Computed values

At the GFN1-xTB (tight binding) level, monoclinic Ti3SiO8 in C2/m shows a hole conductivity effective mass (directional harmonic mean) of 1.041 m₀.
At the GW (G0W0@PBE) level, HfPtS4 in P2/m (-4.5% uniaxial strain along [001], other dimensions held) shows a calculated minimum vertical band gap of 1.487 eV.
At the SevenNet-l3i5 (machine-learned potential) level, hexagonal ordered Sn0.5Si0.5C in P6_3mc shows a C44 of 80.47 GPa, a ν (Hill average) of 0.254, a Vickers hardness predicted by an empirical model of 13.70 GPa, a longitudinal wave velocity of the polycrystalline aggregate of 7.167 km s⁻¹, an isotropic aggregate VS of 4.114 km s⁻¹ and a θD from the mean sound velocity of 575.2 K.
At the PET-MAD-S 1.6 (machine-learned potential) level, rhombohedral Rb2Cs2PBr in R-3m shows a bulk elastic modulus of 9 GPa.
At the r2SCAN level, Mg4SSe3 in Cc (remark: doubtful: it includes the strain energy of another functional's geometry) shows a formation enthalpy of -1.5 eV atom⁻¹.
At the PBEsol level, tetragonal In3AsSb2 in I-4m2 (biaxial ε∥ = +2.25%, (001) plane) shows an E_strained − E_unstrained of 5.801 meV atom⁻¹ and a half-trace of the in-plane stress tensor (compression negative) of 1.270 GPa.
At the PBE level, tetragonal perovskite PbTiO3 (uniaxial ε_[001] = +1.6%, ε⊥ = 0) (remark: without LO-TO splitting) shows a maximum zone-center phonon frequency (no LO-TO splitting) of 756 cm^-1. Experiment gives unstrained PbTiO3 (tetragonal, P4mm) a highest zone-centre phonon of 794 cm⁻¹ (single crystal, A1(LO3) mode, Raman).
According to PBEsol, a sheet of NaGaSeTe (on the lattice of InGaSeTe) has a density of electronic states g(E) within roughly 0.2 eV on either side of the Fermi level of 1.089 states/eV per atom.
According to PBE, InTaC2 in P63mc has a V/N of 16 Å^3/atom.
At the LDA level, trigonal Cu2GaAlO4 in P-3m1 (-0.5% [11-20] uniaxial strain) shows a V/N of 10 Å^3/atom.
At the LDA level, orthorhombic MgZn2O3 in Cmc2_1 (biaxial ε∥ = -1.5%, (001) plane) shows an electron effective mass m* of 0.24 m₀.
At the PET-MAD-S 1.6 (machine-learned potential) level, trigonal KTlCl2 in P-3m1 shows a lowest ω_opt(Γ) (< 0 if imaginary) of 43.59 cm^-1.
At the PBE+D3(BJ) level, trigonal ordered In0.75Ga0.25Te in P3m1 (remark: doubtful: the gap is so narrow that the bands may be crossed or inverted) shows a calculated minimum vertical band gap of 0.160 eV.
At the PBE+D4 level, cubic AuAl5S8 in F-43m shows a hole conductivity effective mass (directional harmonic mean) of 0.894 m₀, a Hill shear modulus of 35.82 GPa, a polycrystalline Young's modulus (Hill) of 95.56 GPa, a C11 of 124.5 GPa and a C12 of 81.65 GPa.
At the PBEsol level, sinoite (Si2N2O) (-1% [001] uniaxial strain) shows a low-frequency dielectric constant of 6. Experiment gives unstrained Si2N2O (Cmc21) a static permittivity of 4.8 (ceramic, at 10 GHz).
At the PET-OMat-S (machine-learned potential) level, trigonal Mg3SiGe2N6 in P31m (P31m chemical order, 33% hetero-pairs) shows a ΔE relative to the P31m ordered structure (67% unlike pairs) of 8.504 meV atom⁻¹.
At the vdW-DF-cx level, orthorhombic Ti2IrCo2Al in Amm2 (biaxial ε∥ = -0.75%, (100) plane) shows a V/N of 13 Å^3/atom.
According to SevenNet-l3i5+D3(BJ) (machine-learned potential), monoclinic ordered Sc0.5In0.5N in C2/m (-0.8% [001] uniaxial strain) has a V/N of 12 Å^3/atom.
According to SevenNet-l3i5 (machine-learned potential), monoclinic RuNiSi2 in P2_1 has a Hill shear modulus of 62.31 GPa and a polycrystalline Young's modulus (Hill) of 170.4 GPa.
At the LAK level, tetragonal ordered W0.5Mo0.5O3 in P4/mmm (remark: doubtful: it includes the strain energy of another functional's geometry) shows a formation enthalpy of -2.2 eV atom⁻¹.
According to LDA, zinc-blende InSb in F-43m (biaxial ε∥ = +1.5%, (001) plane) (remark: without LO-TO splitting) has a maximum zone-center phonon frequency (no LO-TO splitting) of 176 cm^-1. In experiments on unstrained InSb (F-43m), the highest zone-centre phonon is 184.8 cm⁻¹.
At the HSE06@PBE level, orthorhombic InOF in Fddd shows a calculated minimum vertical band gap of 2.779 eV.
At the PBEsol level, monoclinic FeNi5O6 in C2/m (remark: not the ground state) shows a density of electronic states g(E) within roughly 0.4 eV on either side of the Fermi level of 0.887 states/eV per atom, a spin polarisation in the vicinity of the Fermi level of -52.19 % and a maximum atom-resolved spin moment of 3.756 μB.
According to r2SCAN, tetragonal Sr2ZrTiO6 in I4/m (-1% [001] uniaxial strain) has a V/N of 13 Å^3/atom.
At the LDA level, cubic CsO4Cl in F-43m (-1% [110] uniaxial strain) shows a calculated energy gap of 5.4 eV.
According to PBE, monoclinic ordered Sc0.75In0.25N in C2/m has a distance from nitrogen to the closest atom in its first coordination shell of 2.221 Å and a distance from N to its farthest first-shell neighbor of 2.346 Å.
At the vdW-DF2 level, tetragonal Fe2Ni3Zn in P4/mmm (remark: doubtful: it includes the strain energy of another functional's geometry) shows a formation enthalpy of -0.1 eV atom⁻¹.
At the PBEsol level, Y2ScGaAlN5 in Cm (+1.5% uniaxial strain along [100], other dimensions held) shows a mean nearest-neighbour distance of 2.111 Å, a distance from gallium to the closest atom in its first coordination shell of 1.968 Å and a distance from Ga to its farthest first-shell neighbor of 2.222 Å.
At the PBE level, orthorhombic Ba3ZrTi2O9 in Pmm2 (under +2.25% shear between [010] and [100]) (remark: doubtful: the cell may not be fully relaxed) shows a mean nearest-neighbour distance of 2.129 Å, a distance from titanium to the closest atom in its first coordination shell of 1.811 Å and a distance from Ti to its farthest first-shell neighbor of 2.062 Å.
According to RPBE, tetragonal Fe2PtNi9 in P4/mmm has a density of electronic states g(E) within roughly 0.4 eV on either side of the Fermi level of 1.074 states/eV per atom, a spin polarisation in the vicinity of the Fermi level of -58.99 % and a maximum atom-resolved spin moment of 3.010 μB.
At the PET-OMat-S (machine-learned potential) level, hexagonal Ca2Cd2AlAs in P-6 (biaxial ε∥ = -0.5%, (0001) plane) shows a V/N of 24 Å^3/atom.
According to PBEsol, orthorhombic BaPb in Cmcm has a lattice parameter a of 5.308 Å, a b-axis lattice constant of 12.67 Å, a unit-cell edge length c of 4.793 Å, a density of 7.099 g/cm3, a mean nearest-neighbour distance of 3.376 Å and a distance from lead to the closest atom in its first coordination shell of 3.106 Å. In the lab, it shows a = 5.29, b = 12.6, c = 4.78 Å (on the paper's own axes).